We ran LDA on a sheet of VTe2 and found that its magnetic moment per atom is 0.1 Bohr magnetons per atom.
We ran r2SCAN on a sheet of MnS2 (remark: not the ground state) and found that its largest single-site spin moment (m_max) is 2.928 Bohr magnetons.
We ran r2SCAN on a sheet of ZrSeTe (remark: doubtful) and found that its E_vac − E_CBM is 5.2 eV.
When SnPb (P4/nmm) (2 + 2 superlattice) is calculated with PBE (remark: doubtful: the k-mesh, or the interpolation on it, may be too coarse), the density of electronic states g(E) within roughly 0.4 eV on either side of the Fermi level is 0.498 states/eV per atom.
We ran MACE-MPA-0+D3(BJ) (machine-learned potential) on ordered Cd0.5Zn0.5Se0.5S0.5 (P3m1) and found that its ΔEf is -0.6 eV per atom.
We ran GLLB-SC on ordered AlP0.5As0.5 (P-4m2) and found that its hole conductivity effective mass (directional harmonic mean) is 0.335 m_0.
When H2CaCdO2Cl2 (P3m1) (3/3 SL) is calculated with PBEsol (remark: doubtful: it includes the strain energy of another functional's geometry), the ΔEf is -1.7 eV per atom.
When ordered Hg0.5Zn0.5Te0.25S0.25Se0.5 (R3m) (2/2 SL) is calculated with SevenNet-l3i5 (machine-learned potential), the average volume per atom is 28 Å³ per atom.
When NbTaScLaO8 (I-4) (1/1 SL) is calculated with SevenNet-l3i5 (machine-learned potential), the ΔEf is -3.1 eV per atom.
Experiment gives AgLi (Pm-3m) a volume of 15.90 Å³/atom (diffraction). When AgLi (R-3m) (1/1 SL) is calculated with PBE, the average volume per atom is 17 Å³ per atom.
We ran r²SCAN+SOC on Nb2CN (Pmm2) and found that its theoretical band gap is 0.0 eV.
In the lab, Co (cubic close-packed (fcc), nanocrystalline, Fm-3m) shows an ordered moment of 1.8 μB (film, 21.6 nm, for Co, 300 K, SQUID magnetometry). When Co (Fm-3m) is calculated with r2SCAN, the density of electronic states g(E) within roughly 0.4 eV on either side of the Fermi level is 0.725 states/eV per atom, the spin polarisation of the electronic states near the Fermi level is -65.44 % and the largest single-site spin moment (m_max) is 1.911 Bohr magnetons.
When Fe2Al (Fd-3m) is calculated with PBEsol, the average volume per atom is 12 Å³ per atom.
We ran PBE on ordered SrSe0.5S0.5 (P4/mmm) (3/3 SL) and found that its average volume per atom is 30 Å³ per atom.
When a sheet of ordered InTe0.5Se0.5 (bilayer, one layer rotated by 180°, Se directly above In) is calculated with optB88-vdW (remark: doubtful), the E_vac − E_CBM is 4.0 eV.
When a sheet of SiTe2 is calculated with LDA, the density of electronic states g(E) within roughly 0.2 eV on either side of the Fermi level is 0.447 states/eV per atom.
We ran PBE on ordered Hf0.5Ti0.5TaN2 (P2/m) and found that its density of electronic states g(E) within roughly 0.4 eV on either side of the Fermi level is 0.401 states/eV per atom.
We ran SevenNet-0 (machine-learned potential) on In2GaAlAs2P2 (Pmm2) (1 + 1 superlattice) and found that its average volume per atom is 25 Å³ per atom.
When Al3PAs2 (Imm2) is calculated with PBEsol, the theoretical band gap is 1.3 eV.
We ran PBE+D3(BJ) on a sheet of Bi3N4 (bilayer, parallel stacking, N over Bi) and found that its work function is 6.2 eV.
When AlSb (F-43m) is measured, the volume is 28.86 Å³/atom (diffraction). We ran r2SCAN on AlSb (F-43m) and found that its average volume per atom is 30 Å³ per atom.
We ran PET-OMAD-S (machine-learned potential) on BiBa2 (I4/mmm) and found that its average volume per atom is 43 Å³ per atom.
We ran HSE06 on a sheet of WSTe (two layers, turned 180°, S over Te) and found that its theoretical band gap is 0.5 eV.
When a sheet of BiSbTe3 (two layers, parallel, Te over a deeper Te) is calculated with PET-OMAD-S+D3(BJ) (machine-learned potential), the interlayer binding energy Eb of the two sheets is 0.733 J/m².